At the DFT-r2SCAN level, Sr4Ga6O12S [I-43m] shows a lattice constant a of 9.513 angstrom, a theoretical density of 3.830 g/cm³, an average nearest-neighbour interatomic distance of 1.991 angstrom, a minimum distance from O to its nearest neighbors of 1.840 angstrom and a maximum first-shell bond length around oxygen of 1.840 angstrom. At the DFT-r2SCAN level, VWMoMn [P4_2/mmc] (uniaxially strained by -0.5% along [001]) shows a lattice constant a of 4.284 angstrom, a length of lattice vector c of 6.032 angstrom, a theoretical density of 11.57 g/cm³, an average nearest-neighbour interatomic distance of 2.620 angstrom, a minimum distance from Mn to its nearest neighbors of 2.620 angstrom and a maximum first-shell bond length around manganese of 2.620 angstrom. According to DFT-PBEsol, TmMn2Ge2 [I4/mmm] has a lattice constant a of 3.881 angstrom, a length of lattice vector c of 10.69 angstrom, a theoretical density of 8.750 g/cm³ and an average nearest-neighbour interatomic distance of 2.518 angstrom. Experimentally, TmMn2Ge2 (I4/mmm) has a = 3.954, c = 10.823 Å (polycrystal, 300 K, powder X-ray diffraction). According to HSE06+D3, KSbI4 [C2/m] has a lattice constant a of 14.07 angstrom, a unit cell dimension b of 4.462 angstrom, a length of lattice vector c of 8.704 angstrom, a theoretical density of 4.178 g/cm³, an average nearest-neighbour interatomic distance of 3.098 angstrom and a ∠(a, c) of the conventional cell of 103.5 °. At the r2SCAN+D3(BJ) level, NbTiMoS6 [P3m1] (-2% equibiaxial strain in (0001)) shows a lattice constant a of 3.211 angstrom, a length of lattice vector c of 18.22 angstrom, a theoretical density of 4.382 g/cm³, an average nearest-neighbour interatomic distance of 2.416 angstrom, a minimum distance from Ti to its nearest neighbors of 2.397 angstrom and a maximum first-shell bond length around titanium of 2.399 angstrom. At the DFT-r2SCAN level, ordered InP0.2Sb0.8 [Cmmm] (under 3 GPa pressure) shows a lattice constant a of 5.572 angstrom, a unit cell dimension b of 23.22 angstrom, a length of lattice vector c of 3.981 angstrom, a theoretical density of 7.042 g/cm³, an average nearest-neighbour interatomic distance of 2.944 angstrom and a minimum distance from Sb to its nearest neighbors of 3.005 angstrom. According to DFT-PBEsol, V2Fe3Ni4 [C2/m] (remark: doubtful) has a lattice constant a of 8.051 angstrom, a unit cell dimension b of 3.491 angstrom, a length of lattice vector c of 7.471 angstrom, a theoretical density of 8.522 g/cm³, an average nearest-neighbour interatomic distance of 2.449 angstrom and a ∠(a, c) of the conventional cell of 110.7 °. According to HSE06+D3, C6H12Se2 [P-1] has a lattice constant a of 4.575 angstrom, a unit cell dimension b of 9.712 angstrom, a length of lattice vector c of 10.85 angstrom, a theoretical density of 1.867 g/cm³ and an average nearest-neighbour interatomic distance of 1.185 angstrom. At the DFT-r2SCAN level, V3FeAl2C2 [P3m1] shows a lattice constant a of 2.890 angstrom, a length of lattice vector c of 12.80 angstrom, a theoretical density of 5.139 g/cm³, an average nearest-neighbour interatomic distance of 2.160 angstrom, a minimum distance from C to its nearest neighbors of 1.967 angstrom and a maximum first-shell bond length around carbon of 2.013 angstrom. According to DFT-r2SCAN, rosiaite-type nickel antimonate [P-31m] (under 4.5 GPa pressure) has a lattice constant a of 5.142 angstrom, a length of lattice vector c of 4.341 angstrom, a theoretical density of 6.652 g/cm³, an average nearest-neighbour interatomic distance of 1.997 angstrom, a minimum distance from Ni to its nearest neighbors of 2.106 angstrom and a maximum first-shell bond length around nickel of 2.106 angstrom. Experiment gives NiSb2O6 (P-31m) at ambient pressure a = 5.076, c = 4.533 Å (powder XRD). At the DFT-r2SCAN level, In2Ga3P4Sb [R3m] (uniaxially strained by -4.5% along [11-20]) shows a lattice constant a of 4.083 angstrom, a length of lattice vector c of 50.51 angstrom, a theoretical density of 4.828 g/cm³, an average nearest-neighbour interatomic distance of 2.417 angstrom, a minimum distance from In to its nearest neighbors of 2.501 angstrom and a maximum first-shell bond length around indium of 2.558 angstrom. According to DFT-r2SCAN, LaYP2 [R-3m] has a lattice constant a of 4.154 angstrom, a length of lattice vector c of 20.34 angstrom, a theoretical density of 4.749 g/cm³ and an average nearest-neighbour interatomic distance of 2.911 angstrom. At the DFT-PBEsol level, dicobalt boride [I4/mcm] (uniaxially strained by -0.5% along [110]) shows a lattice constant a of 4.894 angstrom, a length of lattice vector c of 4.191 angstrom, a theoretical density of 8.515 g/cm³, an average nearest-neighbour interatomic distance of 2.100 angstrom, a minimum distance from Co to its nearest neighbors of 2.099 angstrom and a maximum first-shell bond length around cobalt of 2.657 angstrom. When unstrained Co2B (tetragonal, I4/mcm) is measured, a = 5.006, c = 4.212 Å and the density is 8.05 g/cm³. At the r2SCAN+D3(BJ) level, C12H12N2Te2 [P-1] (under 4 GPa pressure) shows a lattice constant a of 6.386 angstrom, a unit cell dimension b of 6.889 angstrom, a length of lattice vector c of 7.263 angstrom, a theoretical density of 2.783 g/cm³, an average nearest-neighbour interatomic distance of 1.213 angstrom and a minimum distance from C to its nearest neighbors of 1.077 angstrom. According to DFT-PBEsol, NpGa3 [P4/mmm] (remark: not the ground state) has a lattice constant a of 4.182 angstrom, a length of lattice vector c of 4.217 angstrom, a theoretical density of 10.05 g/cm³, an average nearest-neighbour interatomic distance of 2.957 angstrom, a minimum distance from Np to its nearest neighbors of 2.957 angstrom and a maximum first-shell bond length around neptunium of 2.969 angstrom. According to DFT-HSE06, KTlI2 [R-3m] (under 2 GPa pressure) has a lattice constant a of 4.834 angstrom, a length of lattice vector c of 23.92 angstrom, a theoretical density of 5.117 g/cm³, an average nearest-neighbour interatomic distance of 3.424 angstrom, a minimum distance from K to its nearest neighbors of 3.418 angstrom and a maximum first-shell bond length around potassium of 3.418 angstrom.